First-principles data

HSE06 predicts that Mn on Ga's site in wurtzite GaN (P63mc) (charge -1, spin 5/2, about C3v symmetry, nucleus: Ga with 4 N at 1.95 Å, 5.18 Å from the atom with the most spin) has a ⁶⁹Ga quadrupole coupling constant of -1.44 MHz, a η of 0.00, a net unpaired spin inside the atomic Voronoi polyhedron of 0.001 electrons, an integrated s spin density inside the atomic PAW sphere of 0.001 electrons and a p-projected spin magnetization within the atom's PAW sphere of 0.001 electrons.
r2SCAN+rVV10 gives an antiparallel bilayer of WSe2 sliding from AbA BaB to AbA CbC stacking (stacking order: bottom → top, anions: uppercase) (remark: not checked against measurements) an interlayer adhesion energy in AbA BaB stacking of 21.91 meV/Å², an E_barrier for sliding from AbA BaB of 26.30 meV per unit cell, an energy barrier per unit area for sliding out of AbA BaB stacking of 2.783 meV/Å², an activation energy for interlayer sliding from AbA CbC stacking of 3.48 meV per unit cell and a maximum interlayer shear stress for sliding out of AbA BaB stacking of 572 MPa.
harmonic transition-state theory on RPBE//rev-vdW-DF2 gives the surface reaction Mo(NH2)F6(ads) → MoF6(ads) + NH2(ads) on Mo/N-terminated β-Mo2N(001) (remark: the barrier may be too low, as DFT didn't follow the whole path) a log10 k_fwd (s⁻¹) at 200 °C of 10.8, a log10 k_fwd (s⁻¹) at 300 °C of 11.3, a log10 k_fwd (s⁻¹) at 400 °C of 11.7 and a log10 of the reverse rate coefficient in s⁻¹ per surface site at 300 °C, for unit coverages of the reacting species of 7.8.
PBEsol predicts that a (110) superlattice of rutile TiO2 and GeO2 (1 and 3 cation planes in turn, stress-free, space group Pmm2, the ideal rutile cell's axes a ≤ b, single domain at 0 K and fixed strain) (remark: the same calculation in r2SCAN+rVV10 missed its lab check; functionals disagree on whether it's polar; the cell is polar, so this may be a frozen ferroelectric's response; undoped rutile TiO2 comes out much too soft) has a lowest principal static dielectric constant of 20.8, an intermediate principal static relative permittivity of 29.1 and a static dielectric constant κ along the highest-permittivity principal axis of 53.0.
optB88-vdW//r2SCAN+rVV10 predicts that the reaction Hf(NMe2)4 → Hf(NMe2)3* + NMe2* (Hf(NMe2)4 = tetrakis(dimethylamido)hafnium) at a full inhibitor layer of trimethoxy(propyl)silane (bound by Si(nPr)(OMe)3 → SiC6H15O3* + ½ H2; 1.8 per nm²) on clean Pt(111) surface (supercell area of 1.67 nm²) (remark: not checked against measurements; an unconfirmed saddle) has an ETS relative to the separated reactants of -0.06 eV, an ETS − EIS, with the adsorbed state as initial state (IS) of 0.95 eV and a shift of the transition-state energy by the inhibitor, inhibited less uninhibited surface, each at its best site of 2.61 eV.
rev-vdW-DF2//r2SCAN+rVV10 predicts that the reaction N-H* + Hf(OtBu)4 → N-Hf(OtBu)3* + tBuOH (Hf(OtBu)4 = tetrakis(tert-butoxo)hafnium) at a full inhibitor layer of acetic acid (bound by AcOH + NH2* → C2H3O2* + NH3; 4.3 per nm²) on a-Si3N4 with 4.3 NH2/nm² and 4.3 NH/nm² (supercell area of 1.16 nm²) (remark: not checked against measurements; from a constrained structure, not a true saddle; its edge-sharing tetrahedra may be unusually reactive; one patch of a glass that a learned potential made; the slab has a lower form) has an ETS relative to the separated reactants of 1.99 eV and a shift of the transition-state energy by the inhibitor, inhibited less uninhibited surface, each at its best site of 2.64 eV.
BEEF-vdW on rev-vdW-DF2 geometries predicts that an ordered monolayer of the thiol C2H6S (R-SH → RS* + ½ H2, R = ethyl) on bare Ru(0001) (3.97 molecules per nm², 1 per cell) (remark: this kind of calculation missed its lab check; such changes were mostly too negative) has a coating-induced work function change of -2.02 eV.
ωB97M-V//ωB97X-D3(BJ) gives TaCl4⁻ formation through loss of neutral O2CH in DEA to gaseous TaCl4(O2CH) (remark: not checked against measurements; a ground state's spin is unsure) a thermochemical threshold at 0 K of 2.29 eV.
HSE06 (partly with r2SCAN force constants) + T-matrix and Boltzmann transport predicts that the point defect Rh_C in 4H-SiC (4H, C(k) site, q = +1, defect concentration 1×10²⁰ cm⁻³, free-carrier scattering neglected, directionally averaged) (remark: the same calculation in r2SCAN missed its lab check on dopants that give free carriers; from a small supercell, whose images affect the defect strongly) has a lattice thermal conductivity κL at room temperature in the mass-only approximation for defect scattering of 175 W/m-K.
transition-state theory on r2SCAN+rVV10 gives isopropoxodimethylaluminium adsorbed on amorphous HfO2 with 6.7×10¹⁴ OH/cm² (supercell area of 1.19 nm²) (remark: not checked against measurements; includes a rearrangement of the surface; one patch of a glass that a learned potential made) an Arrhenius parameter Ea of molecular desorption at 250 °C of 2.64 eV, a base-10 logarithm of the Arrhenius A factor for non-dissociative desorption in s⁻¹ at 250 °C of 20.9, a log10 of the rate constant for non-dissociative desorption in s⁻¹ at 150 °C of -10.6, a log10 of the rate constant for non-dissociative desorption in s⁻¹ at 250 °C of -4.5, a log10 of the rate constant for non-dissociative desorption in s⁻¹ at 350 °C of -0.5 and a log10 of the rate constant for non-dissociative desorption in s⁻¹ at 450 °C of 2.4.
optB86b-vdW gives an antiparallel bilayer of ZrSe2 sliding from AbC AcB to AbC BaC stacking (under a vertical pressure of 4 GPa, sites lettered from the bottom, anions in capitals) (remark: not checked against measurements; sensitive to the choice of valence shells) an energy per unit length of a shear soliton (FK model) of 1.027 eV/nm, a γDW (tensile, Frenkel-Kontorova) of 1.616 eV/nm and a tensile soliton width (Frenkel-Kontorova model) of 4.10 nm.
r2SCAN+rVV10 on rescaled r2SCAN geometries predicts that trigonal Ta2N (P-31m) has a formation enthalpy of -1.06 eV/atom. When Ta2N (P-31m) is measured, the formation enthalpy is -270.7 kJ/mol (298.15 K, combustion bomb calorimetry).